Computed values

formula & symmetry & system & measured & theory & result \\
\hline
WHfS2Se2 & P3m1 & - & - & r2SCAN+D3(BJ) & mass per unit volume 7.641 g/cm3; average nearest-neighbor distance 2.518 Å; lattice parameter a 3.404 Å; unit-cell parameter c 12.66 Å; mean distance between the hafnium site and the 6 closest atoms 2.568 Å \\
KBa4Bi3O & No. 140 & - & a = 8.967, c = 16.664 Å (293 K, diffraction) & PBE & mass per unit volume 5.831 g/cm3; average nearest-neighbor distance 2.930 Å; lattice parameter a 9.102 Å; unit-cell parameter c 16.93 Å; avg. 1NN shell distance (Bi site) 3.954 Å \\
WZ InP & - & - & InP (P63mc): a = 4.142, c = 6.801 Å (nanostructure, X-ray diffraction); InP (zincblende, F-43m): density = 4.8 g/cm³ & PBE & mass per unit volume 4.573 g/cm3; average nearest-neighbor distance 2.579 Å; lattice parameter a 4.208 Å; unit-cell parameter c 6.904 Å; mean distance between the indium site and the 4 closest atoms 2.581 Å \\
Ge7C & No. 215 & (001) biaxial strain, ε = -1.5% & - & PBEsol & mass per unit volume 5.545 g/cm3; average nearest-neighbor distance 2.215 Å; shortest C nearest-neighbour distance 2.092 Å; d_max from C to its first coordination shell 2.092 Å; strain along the (001) plane normal 1.251 % \\
Ga7BN8 & No. 6 & - & - & r2SCAN & mass per unit volume 6.008 g/cm3; average nearest-neighbor distance 1.828 Å; lattice parameter a 5.047 Å; length of lattice vector b 6.229 Å; unit-cell parameter c 5.371 Å; angle between the a and c axes of the conventional cell 90.05 ° \\
TaZrC2 & No. 166 & - & - & PBEsol & mass per unit volume 10.46 g/cm3; average nearest-neighbor distance 2.257 Å; lattice parameter a 3.213 Å; unit-cell parameter c 31.57 Å; mean distance between the tantalum site and the 6 closest atoms 2.237 Å \\
YAuCu4 & No. 216 & (001) biaxial strain, ε = +1.5% & - & PBE & mass per unit volume 9.699 g/cm3; average nearest-neighbor distance 2.645 Å; shortest Y nearest-neighbour distance 2.945 Å; d_max from Y to its first coordination shell 3.109 Å; strain along the (001) plane normal -1.670 % \\
Sb3AsSe3 & R3m & - & - & PBEsol & mass per unit volume 5.505 g/cm3; average nearest-neighbor distance 2.478 Å; lattice parameter a 10.41 Å; unit-cell parameter c 6.525 Å; mean distance between the antimony site and the 14 closest atoms 3.715 Å \\
ilmenite NaSbO3 & - & - & density = 4.8 g/cm³ (powder, commercial grade, about 95% pure), a = 5.33, c = 15.98 Å (E2_2 (ilmenite type)) & PBE & mass per unit volume 4.672 g/cm3; average nearest-neighbor distance 2.085 Å; lattice parameter a 5.399 Å; unit-cell parameter c 16.28 Å; mean distance between the sodium site and the 3 closest atoms 2.350 Å \\
Y2O3 & No. 191 & starting from the P321 structure & Y2O3 (Ia-3): density = 5.01 g/cm³ (298 K) & PBEsol & mass per unit volume 4.129 g/cm3; average nearest-neighbor distance 2.275 Å; lattice parameter a 5.889 Å; unit-cell parameter c 3.024 Å; shortest distance between yttrium and a neighbouring atom 2.275 Å \\
Ti3Nb3C4Si2 & No. 156 & - & - & PBEsol & mass per unit volume 5.949 g/cm3; average nearest-neighbor distance 2.229 Å; lattice parameter a 3.094 Å; unit-cell parameter c 17.73 Å; avg. 1NN shell distance (Nb site) 2.190 Å \\
In2Ga2PSb3 & R3m & - & - & PBE & mass per unit volume 5.150 g/cm3; average nearest-neighbor distance 2.650 Å; lattice parameter a 4.425 Å; unit-cell parameter c 43.65 Å; mean distance between the phosphorus site and the 4 closest atoms 2.566 Å \\
Fe2PBr & R3m & - & - & PBE & mass per unit volume 5.024 g/cm3; average nearest-neighbor distance 2.219 Å; lattice parameter a 3.612 Å; unit-cell parameter c 19.53 Å; avg. 1NN shell distance (Fe site) 2.202 Å \\
InGa2AlSb4 & P1 & P1 order with 80% unlike pairs & - & PBE & mass per unit volume 5.038 g/cm3; average nearest-neighbor distance 2.714 Å; lattice parameter a 7.743 Å; length of lattice vector b 8.952 Å; unit-cell parameter c 8.956 Å \\
ordered Si0.5Ge0.5 & No. 186 & - & - & PBEsol & mass per unit volume 3.943 g/cm3; average nearest-neighbor distance 2.394 Å; lattice parameter a 3.912 Å; unit-cell parameter c 19.20 Å; mean distance between the germanium site and the 4 closest atoms 2.397 Å \\
Sc3YGaN5 & No. 8 & - & - & PBEsol & mass per unit volume 5.212 g/cm3; average nearest-neighbor distance 2.176 Å; lattice parameter a 10.49 Å; length of lattice vector b 3.177 Å; unit-cell parameter c 7.855 Å; angle between the a and c axes of the conventional cell 117.7 ° \\
orthorhombic PdGe & - & - & a = 5.782, b = 3.481, c = 6.259 Å (on the paper's own axes) & PBEsol & mass per unit volume 9.396 g/cm3; average nearest-neighbor distance 2.484 Å; lattice parameter a 5.716 Å; length of lattice vector b 3.569 Å; unit-cell parameter c 6.205 Å; mean distance between the palladium site and the 10 closest atoms 2.720 Å \\
tetragonal BaTiO3 & - & - & density = 6.02 g/cm³ (tetragonal, calculated from crystal structure), a = 3.99, c = 4.04 Å (tetragonal perovskite) & PBEsol & mass per unit volume 6.099 g/cm3; average nearest-neighbor distance 2.083 Å; lattice parameter a 3.957 Å; unit-cell parameter c 4.054 Å; mean distance between the barium site and the 8 closest atoms 2.789 Å \\
ordered GaSn0.75Si0.25 & No. 121 & - & - & PBEsol & mass per unit volume 6.516 g/cm3; average nearest-neighbor distance 2.644 Å; lattice parameter a 7.529 Å; unit-cell parameter c 5.963 Å; mean distance between the silicon site and the 10 closest atoms 3.100 Å \\
HfNbSe2Te2 & No. 156 & - & - & PBE+D3(BJ) & mass per unit volume 7.627 g/cm3; average nearest-neighbor distance 2.698 Å; lattice parameter a 3.626 Å; unit-cell parameter c 13.09 Å; mean distance between the hafnium site and the 6 closest atoms 2.765 Å \\
ordered Cd0.625Hg0.375Te & No. 6 & Pm ordered phase, 50% dissimilar pairs & - & r2SCAN & mass per unit volume 6.402 g/cm3; average nearest-neighbor distance 2.841 Å; lattice parameter a 8.019 Å; length of lattice vector b 4.644 Å; unit-cell parameter c 15.22 Å; angle between the a and c axes of the conventional cell 90.04 ° \\
Mn3FePt12 & No. 123 & - & - & LDA & mass per unit volume 18.71 g/cm3; average nearest-neighbor distance 2.712 Å; lattice parameter a 3.844 Å; unit-cell parameter c 15.39 Å; mean distance between the platinum site and the 12 closest atoms 2.719 Å \\
SnZr2MoS8 & No. 156 & - & - & PBE+D3(BJ) & mass per unit volume 4.386 g/cm3; average nearest-neighbor distance 2.525 Å; lattice parameter a 3.544 Å; unit-cell parameter c 22.75 Å; mean distance between the zirconium site and the 6 closest atoms 2.539 Å \\
PtNi3Pd2Si2 & No. 6 & - & - & PBE & mass per unit volume 10.26 g/cm3; average nearest-neighbor distance 2.370 Å; lattice parameter a 5.350 Å; length of lattice vector b 3.768 Å; unit-cell parameter c 5.451 Å; angle between the a and c axes of the conventional cell 109.5 ° \\